Ruddlesden–Popper V2Sr3O7, [001] axis strained uniaxially by -1% / DFT (PBEsol) / calculated energy gap 0.00 eV
rutile (TiO2), +2% strain along the [100] axis, no transverse cell relaxation / r2SCAN meta-GGA / calculated energy gap 2.38 eV; vs measured: unstrained TiO2 (rutile, P42/mnm): band gap 3.0 eV (direct)
PtGe2 (space group Pnnm), +1% biaxial strain in the (100) plane, other dimensions held / DFT (PBE) / calculated energy gap 0.00 eV; vs measured: unstrained PtGe2 (Pnnm): band gap 0 eV (metallic, no gap)
Ni7IrGe2Si6 (space group Pm) / r2SCAN+rVV10 / calculated energy gap 0.00 eV
Hf2LaKO6 (space group P4/mmm) / PBE0@PBE / calculated energy gap 5.87 eV
InSc5N6 (space group P-3m1) / HSE06 hybrid DFT / calculated energy gap 1.28 eV
ThCr2Si2-type Pd2LaAs2, under biaxial strain of +2% in the (001) plane, other dimensions fixed / DFT-LDA / calculated energy gap 0.00 eV; vs measured: unstrained Pd2LaAs2 (ThCr2Si2 type, collapsed tetragonal, I4/mmm): band gap 0 eV (a metal, no gap)
Al2ScInN4 (space group P-42m), in the InGaAl2N4 lattice / HSE06 hybrid DFT / calculated energy gap 3.70 eV
Bi2O3 (space group Fd-3m), +1% biaxial strain in the (111) plane / DFT-LDA / calculated energy gap 2.22 eV; vs measured: unstrained Bi2O3 (cubic): band gap 2.9 eV (300 K, approximate)
CrS2, sheet / revPBE / calculated energy gap 0.94 eV
LiAgCl2 (space group R-3m), [0001] axis strained uniaxially by +1% / HSE06@PBE / calculated energy gap 4.13 eV
spinel In2CdO4 / DFT (PBE) / calculated energy gap 1.06 eV
Ti2RuFeO6 (space group R3), -0.75% uniaxial strain along [11-20] / DFT (PBEsol) / calculated energy gap 0.56 eV
Be2HgCdS4 (space group P3m1), +1.5% strain along the [0001] axis, no transverse cell relaxation / TASK / calculated energy gap 1.86 eV
CsGeI2Br (space group Pmmm), at p = 0.5 GPa / HSEsol / calculated energy gap 2.05 eV
ZrHfCl8 (space group P2), applied [100]–[010] shear of +1.5% / HSE06@PBE / calculated energy gap 5.21 eV
PtTiSi (space group F-43m), [001] axis strained uniaxially by +0.5% / B3LYP / calculated energy gap 2.06 eV
HgKAs (space group P63/mmc) / DFT-LDA / calculated energy gap 0.00 eV; vs measured: band gap 0.14 eV (single crystal, thermal activation fit of resistivity)
GaInSTe (space group Pmn21) / HSE06@PBE (remark: doubtful) / calculated energy gap 1.15 eV
InGa2Al3N6 (space group Cm) / DFT (PBEsol) / calculated energy gap 1.98 eV
ilmenite-type MgGeO3 / HSE06@PBE / calculated energy gap 5.37 eV; vs measured: MgGeO3 (Pbca): optical gap 5.68 eV (polycrystal, 295 K, diffuse reflectance)
Hf2SrBaO6 (space group Imm2), at p = 20 GPa / HSE03 / calculated energy gap 5.43 eV
PtCo3GeSi3 (space group Pm), -1.2% biaxial strain in the (001) plane / DFT (PBE) / calculated energy gap 0.00 eV
V2NbTaN4 (space group Pm) / DFT (PBE) / calculated energy gap 0.00 eV